Within HSE06 hybrid DFT, NdSBr in P21/c (remark: 4f levels left out) is found to have a computed bandgap energy of 3.50 eV. Within r²SCANh, of the electrons alone, at long wavelengths, Tl3TaO4 in P63 is found to have a Δn of 0.045 and a n of 1.923. Ba3Ir2O9 in R-3c (temperature: 300) was studied in HSE06 hybrid DFT, where its four-phonon scattering rate normalized to the total rate for heat-carrying phonons at 300 K (BTE at the HSE06 level) equals 13.4 % and its Λ at κ_cum/κL = 0.5 (HSE06 phonon BTE, 300 K) equals 3.8 nm. bixbyite scandium oxide was studied in HSE06 hybrid DFT, where its average volume per atom equals 11.9 A^3/atom. In experiments on Sc2O3 (Ia-3), the volume is 11.89 Å³/atom (296 K, diffraction).